1. ZrNbN2 in P4/mmm: PBEsol a 3.157 Å, c-axis lattice parameter 4.463 Å, ρ 7.921 g/cm3, nearest-neighbor distance averaged over all atoms 2.232 Å, minimum first-shell coordination distance d_min of Zr 2.232 Å, maximum distance from Zr to its first-shell neighbors 2.232 Å
2. monoclinic TaNbO5 in C2/m, monoclinic, uniaxially strained by +2% along [010]: PBE a 13.71 Å, unit-cell edge length b 7.926 Å, c-axis lattice parameter 3.852 Å, ρ 5.853 g/cm3, nearest-neighbor distance averaged over all atoms 1.953 Å, minimum first-shell coordination distance d_min of Nb 1.911 Å
3. orthorhombic Pb2SbNbO6 in Amm2, orthorhombic: PBEsol a 8.085 Å, unit-cell edge length b 6.109 Å, c-axis lattice parameter 6.318 Å, ρ 7.717 g/cm3, nearest-neighbor distance averaged over all atoms 2.050 Å, minimum first-shell coordination distance d_min of Nb 1.848 Å
4. monoclinic NbSe2Br2 in C2/m, monoclinic, +1.2% isotropic strain within the (001) plane: PBE+D3(BJ) a 6.682 Å, unit-cell edge length b 11.82 Å, c-axis lattice parameter 6.974 Å, ρ 5.334 g/cm3, nearest-neighbor distance averaged over all atoms 2.551 Å, minimum first-shell coordination distance d_min of Br 2.761 Å; vs lab value: NbSe2Br2 (C2/m): a = 6.662, b = 11.677, c = 7.083 Å (293 K, X-ray diffraction, on the paper's own axes)
5. SnGeSi2O8 in Immm, +1% uniaxial strain along [100]: r²SCAN a 5.794 Å, unit-cell edge length b 6.109 Å, c-axis lattice parameter 6.285 Å, ρ 5.606 g/cm3, nearest-neighbor distance averaged over all atoms 1.822 Å, minimum first-shell coordination distance d_min of Ge 1.869 Å
6. Hf2VMoSi4 in Pmmm: PBE a 3.662 Å, unit-cell edge length b 4.561 Å, c-axis lattice parameter 7.478 Å, ρ 8.192 g/cm3, nearest-neighbor distance averaged over all atoms 2.571 Å
7. hexagonal ZrRuSi in P-62m, hexagonal, at 12 GPa: PBEsol a 6.539 Å, c-axis lattice parameter 3.592 Å, ρ 8.256 g/cm3, nearest-neighbor distance averaged over all atoms 2.518 Å, minimum first-shell coordination distance d_min of Zr 2.665 Å, maximum distance from Zr to its first-shell neighbors 2.966 Å; vs lab value: ZrRuSi (P-62m) at ambient pressure: a = 6.684, c = 3.672 Å
8. trigonal Al3PAsSb in P3m1, trigonal: r²SCAN a 4.080 Å, c-axis lattice parameter 10.04 Å, ρ 3.542 g/cm3, nearest-neighbor distance averaged over all atoms 2.450 Å, minimum first-shell coordination distance d_min of Al 2.375 Å, maximum distance from Al to its first-shell neighbors 2.659 Å
9. trigonal Hf2TaSe6 in P-3m1, trigonal: rev-vdW-DF2 a 3.649 Å, c-axis lattice parameter 18.53 Å, ρ 7.862 g/cm3, nearest-neighbor distance averaged over all atoms 2.650 Å, minimum first-shell coordination distance d_min of Ta 2.638 Å, maximum distance from Ta to its first-shell neighbors 2.638 Å
10. orthorhombic TiHf2TaSi4 in Pmmm, orthorhombic: PBEsol a 3.708 Å, unit-cell edge length b 4.548 Å, c-axis lattice parameter 7.544 Å, ρ 9.114 g/cm3, nearest-neighbor distance averaged over all atoms 2.617 Å
11. orthorhombic Ta3CN2 in Amm2, orthorhombic, -3.6% isotropic strain within the (001) plane: PBEsol a 2.808 Å, unit-cell edge length b 8.823 Å, c-axis lattice parameter 5.320 Å, ρ 14.69 g/cm3, nearest-neighbor distance averaged over all atoms 2.063 Å, minimum first-shell coordination distance d_min of C 2.081 Å
12. LiH2OBr in Cmcm: PBEsol a 8.020 Å, unit-cell edge length b 7.841 Å, c-axis lattice parameter 7.778 Å, ρ 2.848 g/cm3, nearest-neighbor distance averaged over all atoms 1.459 Å; vs lab value: a = 8.062, b = 7.994, c = 7.946 Å (powder, diffraction, on the paper's own axes); LiH2OBr (phase not stated): density = 2.51 g/cm³